crystal	symmetry	system	experiment	theory	remark	highest zone-center phonon [cm-1]
cubic CrN	-	-	CrN (Fm-3m): highest zone-centre phonon 403 cm⁻¹ (film, 300 K, far-infrared ellipsometry)	DFT (PBEsol)	not the ground state; without LO-TO splitting	281
SrAgOF	P4/nmm	at 4 GPa	-	PET-OMat-S (machine-learned potential)	without LO-TO splitting	383
TiFePt2Ni4	Pmmm	-	-	PET-OMat-S (machine-learned potential)	without LO-TO splitting	267
Ga6PAs4Sb	R3	-	-	PET-OMAD-S (machine-learned potential)	without LO-TO splitting	339
ZrNiGe2Si2	C2	-	-	PET-OMat-S (machine-learned potential)	without LO-TO splitting	355
Sc4N3F3	C2	-	-	PET-MAD-S 1.6 (machine-learned potential)	without LO-TO splitting	681
GeSi2	P-3m1	+2.4% strain along [1-100], no Poisson relaxation	-	PET-MAD-S 1.6 (machine-learned potential)	without LO-TO splitting	483
Li2SbNbS6	R-3	-	-	SevenNet-l3i5 (machine-learned potential)	without LO-TO splitting	343
cubic perovskite CsCdF3	Pm-3m	-	-	DFT (PBEsol)	without LO-TO splitting	381
In3AlPAs3	P3m1	-	-	DFT (PBEsol)	without LO-TO splitting	410
zinc-blende InP	-	uniaxial strain ∥ [110]: -2%	unstrained InP (zinc blende, F-43m): highest zone-centre phonon 302 cm⁻¹ (confocal micro-Raman)	GFN1-xTB (tight binding)	without LO-TO splitting	338
Ru5GeSi4	R-3m	-	-	SevenNet-l3i5 (machine-learned potential)	without LO-TO splitting	309
Hf2MoTi2N5	Imm2	-	-	MACE-MPA-0 (machine-learned potential)	without LO-TO splitting	497
Al4P2AsSb	Pmm2	3 GPa	-	DFT (PBE)	without LO-TO splitting	412
HfSSe	P21/m	-	-	r²SCAN+rVV10	without LO-TO splitting	314
Li2PTaO6	R3	-	-	MACE-MPA-0+D3(BJ) (machine-learned potential)	without LO-TO splitting	828
Li6GeWS8	P-42m	-	-	PET-MAD-S 1.6 (machine-learned potential)	without LO-TO splitting	478
ScInN2	P4/mmm	-	-	MS2	without LO-TO splitting	525
KLiTa2O6	R3	-	-	revPBE	without LO-TO splitting	910
CaZnNI	R3m	-	-	PET-OMat-S (machine-learned potential)	without LO-TO splitting	336
CaGa2Si2	P4mm	-	-	PET-OMat-S (machine-learned potential)	without LO-TO splitting	312
LaYAl2O6	R32	+3.6% strain along [11-20], no Poisson relaxation	-	r²SCAN+D3(BJ)	without LO-TO splitting	740
MgCdZnO3	P3m1	under biaxial strain of -1% in the (11-20) plane	-	DFT (PBEsol)	without LO-TO splitting	533
YInGa4N6	Cm	-	-	PET-MAD-S 1.6+D3(BJ) (machine-learned potential)	without LO-TO splitting	721
R8 Si	-	-	Si (diamond, Fd-3m): highest zone-centre phonon 519.5 cm⁻¹ (Raman)	DFT (PBE)	without LO-TO splitting	469
Fe3Si	Fm-3m	-	-	DFT (PBE)	without LO-TO splitting	334
Ga2PAs	P-4m2	under biaxial strain of +1% in the (100) plane	-	DFT (PBEsol)	without LO-TO splitting	352
InAg3O2	R-3m	-	-	r²SCAN+D3(BJ)-ATM	without LO-TO splitting	465
PtNi5Ge2Si4	Pm	-	-	MACE-MPA-0 (machine-learned potential)	without LO-TO splitting	366
TiSiC2	P3m1	-	-	SevenNet-0 (machine-learned potential)	without LO-TO splitting	817
CaF2	P42/mnm	2.5 GPa	CaF2 (fluorite, Fm-3m) at ambient pressure: highest zone-centre phonon 323 cm⁻¹ (single crystal, 300 K, Raman spectroscopy)	PET-OMAD-S+D3(BJ) (machine-learned potential)	without LO-TO splitting	461
FeNi	P4/mmm	on the lattice of FePd	-	EAM (force field)	without LO-TO splitting	191